First-principles data

| crystal | symmetry | system | measured | functional | remark | result |
|---|---|---|---|---|---|---|
| CoAg2Ba2O2Se2 | I4/mmm | - | volume = 19.85 Å³/atom (298 K, diffraction) | PET-OMat-S (machine-learned potential) | - | volume 20.6 Å3/atom |
| B4PNSb2 | R3m | - | - | DFT-r2SCAN | - | enthalpy of formation 0.45 eV/atom |
| Ga3PSb2 | P3m1 | [0001]–[11-20] shear strain: +4.5% | - | OFR2 | - | mean density of states in a window of roughly ±0.2 eV centred on EF 0.041 states/eV per atom |
| TiNb2HfN2 | Pm | - | - | SevenNet-l3i5 (machine-learned potential) | without LO-TO splitting | top zone-centre optical mode 556 1/cm |
| rhombohedral nickel carbide | - | +2% (10-10) biaxial strain | - | DFT-r2SCAN | - | mean density of states in a window of roughly ±0.2 eV centred on EF 0.628 states/eV per atom; energy difference ΔE with respect to the unstrained lattice 6.048 meV per atom; mean in-plane stress (negative in compression) 5.100 GPa |
| Au2CuY | I4/mmm | using the YPtAu2 cell parameters | - | r²SCAN+SOC | - | mean density of states in a window of roughly ±0.2 eV centred on EF 0.480 states/eV per atom; mean Fermi speed 4.734 10⁵ m/s |
| Cu3Al | I4/mmm | - | Cu3Al (phase not stated): formation enthalpy = -16.8 kcal/mol, or -0.182 eV/atom (298 K) | PET-OMat-S (machine-learned potential) | - | enthalpy of formation -0.19 eV/atom |
| CdRbClBr2 | P2_1/m | -0.75% (001) biaxial strain | - | DFT (LDA) | - | volume 29.4 Å3/atom |